DFT results

crystal & space group & system & theory & remark & result & experimental value \\
\hline
Cu$_{3}$TaTe$_{3}$Se & #160 & - & r2SCAN+rVV10 & - & net spin moment 0.00 Bohr magnetons per atom & - \\
Li$_{3}$UO$_{3}$N & #44 & - & r²SCAN & - & shear modulus G 64 GPa; Young's modulus 156 GPa & - \\
CdAs & #61 & - & r²SCAN & - & ρ 6.49 g/cm^3; formation energy with respect to competing phases 11 meV atom⁻¹; E$_{coh}$ per atom 2.13 eV per atom & density = 6.63 g/cm³ (orthorhombic) \\
Ag$_{2}$MgGeTe$_{4}$ & #82 & - & r²SCAN & - & ΔE$_{f}$ -0.33 eV per atom & - \\
CaLu$_{3}$Sc$_{4}$Ir$_{8}$ & #221 & - & r²SCAN & - & ρ 13.46 g/cm^3; formation energy with respect to competing phases 54 meV atom⁻¹; E$_{coh}$ per atom 6.46 eV per atom; N(E$_{F}$) 0.20 per eV per atom & - \\
ThOs$_{2}$ & #194 & - & r²SCAN & - & V/N 19.0 Å3/atom & ThOs2 (Fd-3m): volume = 19.13 Å³/atom (diffraction) \\
CoScO$_{3}$ & #161 & - & r2SCAN+rVV10 & - & ΔE$_{f}$ -2.56 eV per atom & - \\
ordered Hg$_{0.5}$Zn$_{0.5}$S & #160 & - & r2SCAN+rVV10 & - & shear modulus G 21 GPa; Young's modulus 57 GPa & - \\
HfTa$_{2}$ON$_{4}$ & #63 & temperature: 300, grain: 20 & HSE & - & lattice thermal conductivity along the most conductive direction at 300 K from the Boltzmann transport equation with HSE06 8.74 W m⁻¹ K⁻¹; orientation-averaged phonon thermal conductivity at 300 K excluding phonon-isotope scattering (BTE with the HSE06 hybrid functional) 7.75 W m⁻¹ K⁻¹; relative contribution of four-phonon processes to the scattering of heat-carrying modes at 300 K, from the Boltzmann transport equation with HSE06 13.9 %; phonon mean-free-path at a normalised accumulated thermal conductivity of 0.5 at 300 K (Peierls–Boltzmann equation, HSE06) 55.3 nm; κ$_{lat}$ (a axis, 300 K, HSE06 BTE) 8.74 W m⁻¹ K⁻¹; κ$_{ph}$,b (300 K, HSE06 BTE) 7.30 W m⁻¹ K⁻¹ & - \\
ordered Cs$_{0.5}$K$_{0.5}$I & #166 & - & r2SCAN+rVV10 & - & K$_{0}$ 12 GPa & - \\
FeNbO$_{4}$ (iron orthoniobate) & #12 & - & r2SCAN+U & - & V/N 12.8 Å3/atom & volume = 12.11 Å³/atom (diffraction) \\
Cs$_{2}$HgGe & #63 & - & r2SCAN+rVV10 & - & ΔE$_{f}$ -0.28 eV per atom & - \\
HfRuTe & #216 & - & r²SCAN & - & ΔE$_{f}$ -0.72 eV per atom & - \\
La$_{4}$NdO$_{3}$ & #194 & - & r²SCAN & 4f moments left out & net spin moment 0.10 Bohr magnetons per atom & - \\
Re2PS4I2 & P-1 & - & HSE & - & calculated E$_{g}$^dir 1.95 eV & - \\
In3O3N & R3m & - & r²SCAN & - & ρ 6.87 g/cm^3; formation energy with respect to competing phases 75 meV atom⁻¹; E$_{coh}$ per atom 4.20 eV per atom & - \\
Ni$_{2}$Be$_{3}$Si & #164 & - & r²SCAN & - & calculated bandgap 0.00 eV & - \\
La$_{5}$Ir$_{2}$B$_{6}$ & #166 & - & r²SCAN & - & V/N 18.1 Å3/atom & - \\
Fe$_{3}$Ni & #123 & - & r²SCAN & - & ΔE$_{f}$ -0.02 eV per atom & - \\
MnFe$_{2}$ & #227 & - & r²SCAN & - & shear modulus G 74 GPa; Young's modulus 184 GPa & - \\
beta-manganese dioxide & #136 & - & harmonic phonons (r2SCAN+U, with PBEsol+U's Born charges) & - & lowest ω$_{opt}$(Γ) (r2SCAN+U, < 0 if imaginary) 124 1/cm; ω$_{max}$(Γ) (r2SCAN+U, no LO-TO splitting) 800 1/cm; minimum phonon frequency over cell-doubling q-points calculated with r2SCAN+U (negative values indicate imaginary modes) 158 1/cm; largest imaginary phonon frequency (r2SCAN+U, reported as negative, 0 if none) 0 1/cm; highest r2SCAN+U phonon frequency 813 1/cm; mean phonon wavenumber at the r²SCAN+U level 445 1/cm & MnO2 (lambda, delithiated spinel, Fd-3m): highest zone-centre phonon = 640 cm⁻¹ (powder, ex situ Raman mapping) \\
ordered Ba$_{0.75}$Sr$_{0.25}$Si$_{2}$ & #115 & - & r²SCAN & - & net spin moment 0.00 Bohr magnetons per atom & - \\
ZrW$_{2}$N$_{4}$ & #60 & temperature: 300 & Boltzmann equation in r2SCAN & - & isotropic average of the lattice thermal conductivity tensor at 300 K (Boltzmann transport, r2SCAN meta-GGA) 24.90 W m⁻¹ K⁻¹; lattice thermal conductivity along the least conductive direction at 300 K (BTE, r2SCAN) 9.67 W m⁻¹ K⁻¹; κ$_{L}$,max/κ$_{L}$,min at 300 K (r2SCAN, BTE) 3.66; r2SCAN Boltzmann-equation mean phonon linewidth relative to frequency at 300 K 0.30 %; proportion of κ$_{L}$ due to wave-like phonon tunnelling at 300 K (Boltzmann equation, r2SCAN) 0.78 % & - \\
Zn$_{5}$O$_{8}$H$_{8}$Br$_{6}$ & #2 & - & evGW0 & - & calculated bandgap 3.48 eV & - \\